Calculated properties

formula; space group; case; method; result; measured
orthorhombic ordered PbZr0.5Ti0.5O3; Pmm2; -; DFT (PBEsol); d_max from O to its first coordination shell 2.106 angstrom; -
Ti4NbN5; R-3m; -1.6% uniaxial strain along [0001]; DFT (PBEsol); "density of states N(E) averaged over approximately EF ± 0.2 eV 0.430 states/eV per atom; energy difference ΔE with respect to the unstrained lattice 2.832 meV atom⁻¹; uniaxial normal stress (compression negative) -5.766 GPa"; -
rhombohedral CrFeCo4Ge2; R-3m; -2% biaxial strain in the (0001) plane; DFT (PBEsol); (0001) out-of-plane strain 1.368 %; -
EuTiO3; Pm-3m; +1.5% biaxial strain in the (001) plane; DFT (PBEsol); mean atomic volume 12 Å³ per atom; unstrained EuTiO3 (Pm-3m): volume = 11.91 Å³/atom (diffraction)